{"formula": "SiTe", "sg": "R-3m", "xc": "HSE", "calculated E_gap [eV]": 0.00, "experiment": "SiTe (amorphous): optical gap 1.24 eV (mobility edge to mobility edge transition, pump-probe reflectivity)"}
{"formula": "SnS", "sg": "Amm2", "xc": "HSE", "calculated E_gap [eV]": 0.00, "experiment": "SnS (orthorhombic, Pnma): band gap 1.1 eV (approximate)"}
{"formula": "Li4SmDy3S8", "sg": "R-3m", "xc": "HSE", "remark": "4f levels left out", "calculated E_gap [eV]": 2.79}
{"formula": "C15H15NO4S", "sg": "P-1", "xc": "r²SCAN+rVV10", "calculated E_gap [eV]": 3.13}
{"formula": "Cs2TlSbO4", "sg": "I-4", "xc": "HSE", "calculated E_gap [eV]": 3.61}
{"formula": "BAsO3", "sg": "P21/c", "xc": "HSE", "calculated E_gap [eV]": 5.57}
{"formula": "monoclinic BaCO3", "sg": "P21/m", "xc": "HSE", "calculated E_gap [eV]": 6.27}
{"formula": "B6P", "sg": "R-3m", "xc": "GW (G0W0 from r²SCAN)", "calculated E_gap [eV]": 3.36, "experiment": "band gap 3.3 eV (300 K, indirect)"}
{"formula": "Sr2GaNbO6", "sg": "Fm-3m", "xc": "HSE", "calculated E_gap [eV]": 4.86, "experiment": "Sr2GaNbO6 (I4/m): band gap 3.8 eV (powder, diffuse reflectance)"}
{"formula": "ZrSnO4", "sg": "Cmmm", "xc": "GW (G0W0 from r²SCAN)", "calculated E_gap [eV]": 4.36}
{"formula": "AuTc(PO4)2", "sg": "P-1", "xc": "r²SCAN", "calculated E_gap [eV]": 0.68}
{"formula": "α-ZnC2O4·2H2O", "xc": "HSE", "calculated E_gap [eV]": 5.06}
{"formula": "LuBi(BO3)2", "sg": "R-3", "xc": "HSE", "calculated E_gap [eV]": 5.25}
{"formula": "Y2IrO6", "sg": "P21/c", "xc": "HSE", "calculated E_gap [eV]": 1.83}
{"formula": "SrMgRh2Ge2", "sg": "P4mm", "xc": "r²SCAN", "calculated E_gap [eV]": 0.00}
{"formula": "Ca2YTcO6", "sg": "P21/c", "xc": "HSE", "calculated E_gap [eV]": 1.38}
{"formula": "Ba2Ta6O15(SeO3)2", "sg": "C2/m", "xc": "HSE", "calculated E_gap [eV]": 4.44}
{"formula": "K5AsS4F2", "sg": "Amm2", "xc": "HSE", "calculated E_gap [eV]": 3.18}
{"formula": "Cs3Ga3V4O16", "sg": "P-1", "xc": "HSE", "calculated E_gap [eV]": 4.40}
{"formula": "C8H7NO3", "sg": "Pc", "xc": "HSE", "calculated E_gap [eV]": 4.05}
{"formula": "RbLiBe2Br6", "sg": "R-3", "xc": "HSE", "calculated E_gap [eV]": 6.03}
{"formula": "LaCeBeN3", "sg": "P21/m", "xc": "HSE", "calculated E_gap [eV]": 1.44}
{"formula": "Ba(SH)2", "sg": "P-3m1", "xc": "HSE", "calculated E_gap [eV]": 4.23}
{"formula": "Er2CuGe4O12", "sg": "P-1", "xc": "HSE", "remark": "4f levels left out", "calculated E_gap [eV]": 4.30}